DFT results

Q: What does r2SCAN give for indium oxyfluoride in P2_1/c, monoclinic?
A: The mean In–neighbor distance (7 nearest neighbors) is 2.225 Å.

Q: What does PET-MAD-S 1.6 (machine-learned potential) give for LaYTe2F2 in P2/m, monoclinic?
A: The enthalpy of formation is -2.92 eV atom⁻¹.

Q: What does r2SCAN give for GeSi3 in P-6m2, hexagonal?
A: The calculated band gap is 0.55 eV.

Task: estimate the r2SCAN result for InAl3P2SbAs in Amm2.
Answer: conduction-band effective mass 0.29 m₀

Task: estimate the PBEsol result for SrLaAgIn in F-43m (remark: without LO-TO splitting).
Answer: top zone-centre optical mode 124 cm^-1

Q: What does LDA give for TlInPbBr2I2 in Cm, monoclinic (remark: doubtful: it includes the strain energy of another functional's geometry)?
A: The enthalpy of formation is -0.85 eV atom⁻¹.

Q: What does HSE06 give for Al4AsSb3 in P3m1, trigonal?
A: The calculated band gap is 0.92 eV.

Q: What does r2SCAN give for Tl2AsPF8 in C2?
A: The enthalpy of formation is -2.21 eV atom⁻¹.

Task: estimate the HSE06 result for BiInO3 in Pna21.
Answer: min. optical phonon freq. at Γ (imag. as negative) 37.40 cm^-1

Task: estimate the PBEsol result for AgRhSe2 in R3m, rhombohedral.
Answer: stiffness matrix element C44 20.54 GPa, Hill-averaged Poisson ratio 0.374, polycrystalline longitudinal elastic wave velocity vl 4.103 km s⁻¹, transverse elastic wave velocity in the polycrystal 1.839 km s⁻¹ and Debye temperature (elastic) 226.8 K

Task: estimate the HISS result for Rb3LuBr6 in R-3.
Answer: atomic volume 40.8 Å³ per atom

Q: What does PBEsol give for BeCN2 in I-4m2, tetragonal (at 2.5 gigapascals)?
A: The calculated Eg^dir is 3.886 eV.

Task: estimate the rVV10 result for Bi4Se2S in R-3m, rhombohedral (at 1.5 gigapascals).
Answer: min. optical phonon freq. at Γ (imag. as negative) 29.17 cm^-1

As measured, LiO (P63/mmc) has a volume of 8.47 Å³/atom (diffraction).
Task: estimate the SevenNet-l3i5 (machine-learned potential) result for Föppl-structure lithium peroxide.
Answer: atomic volume 8.4 Å³ per atom

Q: What does HISS give for Hg2BeSSe2 in P3m1, trigonal?
A: The atomic volume is 23.6 Å³ per atom.

Q: What does BLYP give for Cs3Ag3Sb2 in R-3m, rhombohedral?
A: The calculated Eg^dir is 1.492 eV.

Q: What does r2SCAN+D4 give for K2Cd2STe2 in C2/m, monoclinic?
A: The harmonic mean of the directional hole effective masses is 0.539 m₀.

Q: What does r2SCAN give for In2Ga2S3Se in Cm (remark: doubtful: it includes the strain energy of another functional's geometry)?
A: The enthalpy of formation is -0.72 eV atom⁻¹.

When KCN (cubic, Fm-3m) is measured, the static permittivity is 6.2 (at 2 MHz).
Q: What does r2SCAN give for potassium cyanide in Pmmn, orthorhombic?
A: The static dielectric constant ε0 is 4.4.

Q: What does rMS-RPBEl give for IrCrO4 in Cmmm, orthorhombic?
A: The calculated band gap is 0.00 eV.

Q: What does LDA give for MnCo3 in Pm-3m, cubic (remark: without LO-TO splitting)?
A: The top zone-centre optical mode is 291 cm^-1.

Q: What does DD-RSH-CAM give for SnBrI in C2/m, monoclinic?
A: The calculated Eg^dir is 2.926 eV.

Measurements on unstrained SiO2 (phase not stated) find a band gap of 8.8 eV (approximate value).
Q: What does vdW-DF3-opt1 give for coesite (silica) (biaxial ε∥ = +1%, (010) plane)?
A: The calculated band gap is 5.52 eV.

Task: estimate the r2SCAN+rVV10 result for WMo2STe2Se3 in Cm, monoclinic.
Answer: calculated band gap 0.97 eV